Calculated properties

[r2SCAN] Ag3P11 (Cm), at 3 GPa: V/N = 19.5 Å3/atom; vs observed: Ag3P11 (Cm) at ambient pressure: volume 20.31 Å³/atom (diffraction)